Calculated properties

| formula | symmetry | theory | result | observed |
|---|---|---|---|---|
| tetragonal ordered Sn<sub>0.25</sub>Si<sub>0.25</sub>Ge<sub>0.5</sub> | P-4m2 | HSE06 hybrid DFT | computed energy gap 0.56 eV | - |
| hexagonal indium sesquioxide (In<sub>2</sub>O<sub>3</sub>) | P6/mmm | PET-OMat-S+D3(BJ) (machine-learned potential) | average volume per atom 16.6 Å3/atom | In2O3 (R-3c): volume = 12.61 Å³/atom (diffraction) |